First-principles data

Q: What does PBE give for cubic CsPbF3 (Pm-3m)?
A: The computed direct gap E_g,dir is 2.901 eV.

Q: What does r2SCAN0 give for rhombohedral MgHgSe2 (R3m)?
A: The computed direct gap E_g,dir is 2.092 eV.

Q: What does WC give for orthorhombic TiSiO4 (F222) (at the lattice parameters of SnSiO4)?
A: The computed direct gap E_g,dir is 3.435 eV.

Task: estimate the PBEsol result for tetragonal TiWO5 (I4mm).
Answer: computed direct gap E_g,dir 0.531 eV

Task: estimate the PBEsol result for Sc2InAl2N5 (I4/mmm) (+2% uniaxial strain along [001]).
Answer: computed direct gap E_g,dir 0.718 eV

Task: estimate the LDA result for rutile GeO2 (P42/mnm) (+1.5% uniaxial strain along [001]).
Answer: computed direct gap E_g,dir 1.366 eV
In experiments on unstrained GeO2 (rutile, P42/mnm), the band gap is 4.68 eV (10 K, optical absorption).

Task: estimate the HSEsol result for InGaAl3As5 (R3m) (+1.5% biaxial strain in the (0001) plane, other dimensions held).
Answer: computed direct gap E_g,dir 0.893 eV

Task: estimate the HSE06+D3(BJ) result for tetragonal SiSe2 (I-42d) (at the lattice parameters of SiS2).
Answer: computed direct gap E_g,dir 2.656 eV

Q: What does GW (G0W0 from PBE) give for orthorhombic Sn3GeO8 (Cmmm)?
A: The computed direct gap E_g,dir is 1.754 eV.

Task: estimate the LDA+SOC result for trigonal WMoSe3Te (P3m1).
Answer: computed direct gap E_g,dir 1.128 eV

Task: estimate the LDA result for C7Si (P3m1).
Answer: computed direct gap E_g,dir 3.322 eV

Q: What does HSE06@PBE give for rhombohedral Ba2BiTaO6?
A: The computed direct gap E_g,dir is 3.808 eV.
Experiment gives Ba2BiTaO6 (R-3) a band gap of 3.2 eV (film, 40 nm, optical absorption).

Q: What does HSE06@PBE give for zinc-blende AlAs ((111) in-plane biaxial strain of -1%)?
A: The computed direct gap E_g,dir is 2.630 eV.
As measured, unstrained AlAs (F-43m) has a smallest direct gap of 3.1 eV (300 K, at Gamma).

Task: estimate the PBE result for CdSbAlS4 (I-4) (at 1.5 GPa).
Answer: computed direct gap E_g,dir 1.388 eV

Task: estimate the PBE0@PBE result for trigonal InGa3N4 (P3m1) (under biaxial strain of +1% in the (0001) plane, other dimensions fixed).
Answer: computed direct gap E_g,dir 2.212 eV
When InGa3N4 (alloy, P63mc) is measured, the band gap is 2.55 eV (film, 105 nm, 295 K, optical transmission).

Q: What does HSE06@PBE give for monoclinic Zn3P2O8 (C2/c)?
A: The computed direct gap E_g,dir is 5.307 eV.

Task: estimate the PBE result for Cu2InAlO4 (P-3m1).
Answer: computed direct gap E_g,dir 1.353 eV

Task: estimate the PBE result for rhombohedral MgB2ZrO6 (R-3) ((0001) in-plane biaxial strain of -0.75%).
Answer: computed direct gap E_g,dir 4.264 eV

Task: estimate the GW (G0W0 from PBE) result for rock-salt PbTe.
Answer: computed direct gap E_g,dir 1.058 eV
Measurements on it find a smallest direct gap of 0.32 eV (rocksalt, 300 K).

Task: estimate the PBE0@PBE result for monoclinic Si2CO6 (C2) ((001) in-plane biaxial strain of -0.5%).
Answer: computed direct gap E_g,dir 9.457 eV

Q: What does GW (G0W0 from PBE) give for orthorhombic BaSrHfTiO6 (Pmmm)?
A: The computed direct gap E_g,dir is 4.080 eV.

Q: What does GW (G0W0 from PBE) give for hexagonal CsI (P63/mmc) (at p = 1 GPa)?
A: The computed direct gap E_g,dir is 6.110 eV.
In the lab, CsI (Pm-3m) at ambient pressure shows a band gap of 6.4 eV (host lattice of activated phosphor).

Task: estimate the GFN1-xTB (tight binding) result for orthorhombic SnSi4Ge5 (Imm2) (+1.5% shear deformation between [001] and [100]).
Answer: computed direct gap E_g,dir 0.283 eV

Task: estimate the rVV10 result for α-PtO2 (P-3m1) (+3.6% biaxial strain in the (0001) plane).
Answer: computed direct gap E_g,dir 1.546 eV

Q: What does HSE06@PBE give for tetragonal Ru2Si3?
A: The computed direct gap E_g,dir is 0.797 eV.
Measurements on it find a band gap of 0.44 eV (tetragonal, high-temperature phase, above 1200 K, high-temperature resistivity).

Task: estimate the HSE06@PBE result for monoclinic GaAl5P5Sb (Cm).
Answer: computed direct gap E_g,dir 1.567 eV

Task: estimate the LAK result for orthorhombic Cs2Pt3S2Se2 (Fmm2) (ε_[100] = +3%, uniaxial).
Answer: computed direct gap E_g,dir 1.869 eV

Q: What does TASK give for tetragonal SrSnBr4 (P4/nmm) (at p = 1 GPa)?
A: The computed direct gap E_g,dir is 3.986 eV.

Task: estimate the HSE06 result for cubic Rb2NiF6 (Fm-3m).
Answer: computed direct gap E_g,dir 4.242 eV

Task: estimate the mBJ result for InScO3 (P63/mmc) (at 3 GPa).
Answer: computed direct gap E_g,dir 4.473 eV

Q: What does HSE06 give for trigonal HfZrSe4 (P-3m1)?
A: The computed direct gap E_g,dir is 1.709 eV.

Q: What does HSE06@PBE give for InGaN2 (P-4m2) (+2% uniaxial strain along [100])?
A: The computed direct gap E_g,dir is 1.070 eV.
Measurements on In0.5Ga0.5N (alloy, wurtzite, P63mc) find a band gap of 1.75 eV (film, 295 K, optical absorption).